Computed values

crystal & space group & case & experimental value & method & remark & result \\
\hline
Mo$_3$Cr$_3$Ge$_2$ & R-3, #148 & 2 + 2 superlattice & - & HSE & - & theoretical band gap 0.00 eV \\
zincblende indium mononitride & - & - & - & GGA-PBEsol & - & shear modulus (Hill average) 52.75 GPa; Young's modulus (Hill average) 140.0 GPa; elastic constant C11 171.9 GPa; elastic constant C12 116.0 GPa; elastic constant C44 80.58 GPa; Poisson's ratio (Hill average) 0.327 \\
anatase-type zirconium(IV) oxide & - & - & ZrO2 (ZrO2 type, 7-coordinated, P21/c): bulk modulus 210 GPa & GGA-PBEsol & - & bulk modulus 184 GPa \\
ordered Zr$_{0.5}$Ti$_{0.5}$Te & P-6m2, #187 & 1 + 1 superlattice & - & r²SCAN & - & volume 22.8 Å³/atom \\
TiCuAu & P6/mmm & 1 + 1 superlattice & - & EAM (force field) & - & bulk modulus 117 GPa \\
Bi$_2$CoY & P4/nmm, #129 & - & - & r²SCAN & - & magnetic moment 0.30 μB/atom \\
GaInSc$_4$S$_2$ & P-6m2, #187 & 1 + 1 superlattice & - & LDA (VWN) & - & density of states within about 0.4 eV of the Fermi level 0.580 states/eV per atom \\
RuNbO$_4$ & Cmmm, #65 & 1 + 1 superlattice & - & MACE-MPA-0 (machine-learned potential) & - & shear modulus (Hill average) 58.84 GPa; Young's modulus (Hill average) 161.0 GPa; highest zone-centre vibration of the computed cell 608.4 cm⁻¹; Poisson's ratio (Hill average) 0.368; longitudinal speed of sound in a polycrystal 6.781 km/s; transverse speed of sound in a polycrystal 3.101 km/s \\
AlZnAuCuSc$_4$ & P3m1, #156 & 3 + 3 superlattice & - & GGA-PBEsol & - & volume 18.2 Å³/atom \\
HgCd$_2$Se$_2$Te & Imm2, #44 & - & - & GGA-PBEsol & - & formation energy -0.39 eV/atom \\
AgAlO2 & P63/mmc & - & volume 11.09 Å³/atom (diffraction) & MACE-MPA-0 (machine-learned potential) & - & volume 11.5 Å³/atom \\
Pb3SnSeSTe2 & Pm & 2 + 2 superlattice & - & HSE & doubtful: the cells may differ in a second way, such as a distortion that only some of them made, so their differences needn't come from the stated change & theoretical band gap 0.84 eV \\
ZnRbAs & P6$_3$/mmc, #194 & - & - & optB88-vdW & - & formation energy -0.52 eV/atom \\
CuCNSe & R3m, #160 & - & - & r²SCAN & - & hole mass (harmonic mean over directions) 0.532 m_e \\
LaCuAu2 & Cmcm & - & - & r2SCAN+SOC & - & density of states within about 0.4 eV of the Fermi level 0.461 states/eV per atom \\
δ′-Ti2N & I41/amd & - & volume 12.58 Å³/atom (diffraction) & BEEF-vdW & - & volume 12.7 Å³/atom \\
AlCoCr & I4mm, #107 & - & - & OFR2 & - & density of states within about 0.4 eV of the Fermi level 0.928 states/eV per atom \\
NiCuO$_2$ & Pmmm, #47 & 3 + 3 superlattice & - & HSE & - & density of states within about 0.4 eV of the Fermi level 0.193 states/eV per atom \\
PdCoHf$_2$ & Amm2, #38 & - & - & PET-OMat-S (machine-learned potential) & - & formation energy -0.52 eV/atom \\
In$_2$CaSr$_2$Sb$_4$ & C2/m, #12 & - & - & r²SCAN & - & density 5.260 g/cm³; mean distance to the nearest neighbour 3.017 Å; lattice constant a 16.92 Å; lattice constant b 4.595 Å; lattice constant c 7.942 Å; β of the conventional cell 107.7 ° \\
delafossite copper(I) gallium oxide & R-3m, #166 & - & - & AFQMC & - & cohesive energy 4.602 eV/atom \\
CuKC$_2$ & P4$_2$/mmc, #131 & - & - & HSE & - & theoretical band gap 3.30 eV \\
scrutinyite-type tin(IV) oxide & - & - & SnO2 (Pbcn): band gap 3.74 eV (film, optical transmission) & vdW-DF-cx & - & theoretical band gap 0.68 eV \\
TaWRh4Ni2 & Amm2 & 3 + 3 superlattice & - & HSE & - & formation energy -0.41 eV/atom \\
RuFeV$_2$Ta$_4$ & P4/mmm, #123 & 2 + 2 superlattice & - & r²SCAN & doubtful & formation energy -0.20 eV/atom \\
Ga$_2$Al$_2$WCrTi$_4$ & P2/m, #10 & 2 + 2 superlattice & - & PET-OMat-S (machine-learned potential) & - & formation energy -0.20 eV/atom \\
PdNbTa & P4/nbm, #125 & 2 + 2 superlattice & - & r²SCAN & - & reflectance at 589 nm 61.80 %; refractive index at 589 nm 3.112; extinction coefficient at 589 nm 3.960; refractive index at 193 nm 1.357; extinction coefficient at 193 nm 2.180 \\
PtCoMo$_2$ & I4/mmm, #139 & - & - & GGA-PBEsol & - & volume 13.7 Å³/atom \\
UPt4Sn & F-43m & - & - & GGA-PBEsol & - & volume 17.9 Å³/atom \\
Ba$_2$KRbP$_2$ & P-4m2, #115 & 1 + 1 superlattice & - & HSE & - & electron effective mass 0.26 m_e \\
PtNiFeV & P4/mmm, #123 & 1 + 1 superlattice & - & PBEsol+DMFT & - & largest lasting moment of a d shell in the paramagnet 0.991 μB; largest instantaneous moment of a d shell 2.071 μB; mass enhancement of the quasiparticles 1.957 \\
Ti2SeS & P-6m2 & 2 + 2 superlattice & - & TM & - & density of states within about 0.4 eV of the Fermi level 0.308 states/eV per atom \\